{"compound": "ordered Hf0.5Ti0.5O2", "space_group": "I-4m2, no. 119", "system": "at 5 GPa", "method": "PBEsol", "cell volume per atom [Å³/atom]": 12.2}
{"compound": "Sr2TiMnO6", "space_group": "P4/mmm, no. 123", "system": "(001) in-plane biaxial strain of +0.8%", "method": "PBE", "remark": "not the ground state", "cell volume per atom [Å³/atom]": 11.9}
{"compound": "CoNiGeSi", "space_group": "Pmn21", "system": "-3.6% biaxial strain in the (001) plane", "method": "PET-OMat-S (machine-learned potential)", "cell volume per atom [Å³/atom]": 12.3}
{"compound": "ordered MgSn0.5Ge0.5O2", "space_group": "Cm, no. 8", "method": "rev-vdW-DF2", "cell volume per atom [Å³/atom]": 13.0}
{"compound": "ceria (CeO2)", "method": "PET-OMat-S (machine-learned potential)", "cell volume per atom [Å³/atom]": 13.6, "expt.": "volume 13.18 Å³/atom (298 K, diffraction)"}
{"compound": "MgZn", "space_group": "Pm-3m", "system": "at 2.5 GPa", "method": "r2SCAN", "cell volume per atom [Å³/atom]": 16.6}
{"compound": "InGa2As2Sb", "space_group": "P3m1, no. 156", "method": "PBE", "cell volume per atom [Å³/atom]": 27.9}
{"compound": "FePdPtNi", "space_group": "Pmmm, no. 47", "method": "EAM (force field)", "cell volume per atom [Å³/atom]": 12.9}
{"compound": "ordered Ge0.25Si0.75O2", "space_group": "C2, no. 5", "system": "(001) in-plane biaxial strain of -1.6%", "method": "MACE-MPA-0 (machine-learned potential)", "cell volume per atom [Å³/atom]": 15.2}
{"compound": "Th2FeN3", "space_group": "Immm", "method": "r2SCAN", "cell volume per atom [Å³/atom]": 14.1}
{"compound": "ordered Hf0.25Zr0.75N", "space_group": "Cmmm, no. 65", "system": "(010) in-plane biaxial strain of -1.6%", "method": "PET-OMat-S (machine-learned potential)", "cell volume per atom [Å³/atom]": 11.7}
{"compound": "GaAlNP", "space_group": "Pmm2, no. 25", "system": "(001) in-plane biaxial strain of +1%", "method": "PBE", "cell volume per atom [Å³/atom]": 15.8}
{"compound": "MnFe3", "space_group": "P2/m, no. 10", "method": "rSCAN", "remark": "doubtful", "cell volume per atom [Å³/atom]": 12.4}
{"compound": "Al2AsSb", "space_group": "P3m1", "method": "PBE+D3", "cell volume per atom [Å³/atom]": 26.3}
{"compound": "Mg2YSbO2", "space_group": "I4/mmm, no. 139", "system": "at 4 GPa", "method": "PBEsol", "cell volume per atom [Å³/atom]": 15.5}
{"compound": "HgZn3S3Te", "space_group": "Cm", "system": "-1.5% uniaxial strain along [001]", "method": "PBEsol", "cell volume per atom [Å³/atom]": 22.5}